Calculated properties

Within PBEsol, monoclinic MgTl2Cl4 (C2/m) is found to have a theoretical lowest direct band-gap energy E_dir of 3.526 eV. A (100)-oriented surface of tetragonal KNa2VO4 (I-42m) (5.7 Å thick) was studied in r²SCAN, where its theoretical lowest direct band-gap energy E_dir equals 4.210 eV. A (010)-oriented surface of orthorhombic Mg2Cd3S5 (Imm2) (10.2 Å thick) was studied in HISS+SOC, where its theoretical lowest direct band-gap energy E_dir equals 3.389 eV. The (11-20) surface of Na2Li2SrP2 (R-3m) (8.8 Å film) was studied in HSE12s, where its theoretical lowest direct band-gap energy E_dir equals 1.448 eV. The (11-20) surface of PdPbF6 (R-3m) (11.0 Å film) was studied in r²SCAN, where its theoretical lowest direct band-gap energy E_dir equals 1.828 eV. A (110)-oriented surface of tetragonal MgSnBi2 (I-42d) (11.9 Å thick) was studied in HSEsol, where its theoretical lowest direct band-gap energy E_dir equals 0.731 eV. wurtzite-derived orthorhombic zinc tin nitride (Pna21) was studied in HSE06, where its theoretical lowest direct band-gap energy E_dir equals 1.342 eV. A 2D slab of trigonal Zr3SSe5 (P31m) (2 layers thick) was studied in r²SCAN+rVV10, where its theoretical lowest direct band-gap energy E_dir equals 1.471 eV. Within HISS+SOC, orthorhombic LaInPo2 (Amm2) is found to have a theoretical lowest direct band-gap energy E_dir of 0.319 eV. A (010)-oriented surface of monoclinic Tl5Cl3Br2 (C2/m) (4.4 Å thick) was studied in vdW-DF2, where its theoretical lowest direct band-gap energy E_dir equals 3.259 eV. Within BEEF-vdW, a slab model of the (11-20) surface of silver indium diselenide (~9 Å thick, indexed on the ordered crystal's axes) is found to have a theoretical lowest direct band-gap energy E_dir of 0.713 eV. A (110)-oriented surface of orthorhombic Tl2Pd3Se4 (Fmmm) (10.8 Å thick) was studied in HSEsol, where its theoretical lowest direct band-gap energy E_dir equals 0.736 eV. tetragonal lanthanum orthotantalate (I41/a) was studied in r²SCAN, where its theoretical lowest direct band-gap energy E_dir equals 5.282 eV. Within HSE12s, a (11-20)-oriented surface of rhombohedral Mg2Cd3S4Se (R3m) (6.2 Å thick) is found to have a theoretical lowest direct band-gap energy E_dir of 3.127 eV. The (11-20) surface of Ac2S2Te (P-3m1) (9.7 Å film) was studied in PBEsol, where its theoretical lowest direct band-gap energy E_dir equals 2.004 eV. A 2D slab of trigonal Nb3SBr7 (P3m1) (3 layers thick) was studied in HSE06+D3(BJ) (remark: doubtful: the run may have ended in a false, metastable or unconverged electronic or spin state), where its theoretical lowest direct band-gap energy E_dir equals 0.203 eV. Within HSE12, a (11-20)-oriented surface of trigonal MgCdSSe (P3m1) (10.4 Å thick) is found to have a theoretical lowest direct band-gap energy E_dir of 3.510 eV. A (11-20)-oriented surface of rhombohedral AuGaS2 (R-3m) (7.2 Å thick) was studied in HSE06, where its theoretical lowest direct band-gap energy E_dir equals 3.268 eV. Within HSE12, a 2D slab of rhombohedral silicon monophosphide (R3m) (2 layers thick) is found to have a theoretical lowest direct band-gap energy E_dir of 3.007 eV and a reciprocal of the direction-averaged inverse hole effective mass of 4.349 mₑ. Experiment gives bulk SiP (Cmc21) a band gap of 1.71 eV. A 2D slab of hexagonal Ta3TeI7 (P63mc) (2 layers thick) was studied in r²SCAN+D3(BJ), where its theoretical lowest direct band-gap energy E_dir equals 0.195 eV. Within HISS, a 2D slab of monoclinic ditin trioxide (C2/m) (2 layers thick) is found to have a theoretical lowest direct band-gap energy E_dir of 3.106 eV. Within HSE12s, a (010)-oriented surface of orthorhombic BeCdSe2 (Pna21) (11.9 Å thick) is found to have a theoretical lowest direct band-gap energy E_dir of 3.221 eV. orthorhombic titanium trisulphide (Cmcm) was studied in HSE06+D3, where its theoretical lowest direct band-gap energy E_dir equals 0.995 eV and its reciprocal of the direction-averaged inverse hole effective mass equals 0.608 mₑ. In experiments on TiS3 (P21/m), the band gap is 1.3 eV and the hole mass is 0.37 m_e (along a, nano-ARPES). rhombohedral tin(IV) sulfide (R-3m) was studied in HSE06+D3, where its theoretical lowest direct band-gap energy E_dir equals 2.633 eV and its reciprocal of the direction-averaged inverse hole effective mass equals 0.806 mₑ. Measurements on SnS2 (CdI2 type, P-3m1) find a smallest direct gap of 2.88 eV (single crystal, forbidden direct transitions, optical absorption). Within HSE06, tetragonal Hg3ZnTe4 (I-42m) is found to have a theoretical lowest direct band-gap energy E_dir of 0.412 eV and a reciprocal of the direction-averaged inverse hole effective mass of 0.079 mₑ. The (11-20) surface of Li2HCl (R-3m) (8.3 Å film) was studied in HSE06@PBE, where its theoretical lowest direct band-gap energy E_dir equals 4.580 eV. The (010) surface of GaAlN2 (Pna21) (12.6 Å film) was studied in HSE06, where its theoretical lowest direct band-gap energy E_dir equals 3.809 eV. Within HSE06, the (100) surface of Cd4HgSSe4 (Imm2) (6.4 Å film) is found to have a theoretical lowest direct band-gap energy E_dir of 1.995 eV. Within HSE06, a (010)-oriented surface of monoclinic Al3BNP3 (Cm) (8.7 Å thick) is found to have a theoretical lowest direct band-gap energy E_dir of 1.521 eV. A (100)-oriented surface of tetragonal Zn3SSe2 (I-4m2) (5.9 Å thick) was studied in HSE06, where its theoretical lowest direct band-gap energy E_dir equals 3.026 eV. monoclinic ZnPSeS2 (C2/m) was studied in GW (G0W0@r²SCAN), where its theoretical lowest direct band-gap energy E_dir equals 3.447 eV. A (001)-oriented surface of tetragonal Na4InBr5 (I4/m) (12.2 Å thick) was studied in HSE06, where its theoretical lowest direct band-gap energy E_dir equals 4.155 eV.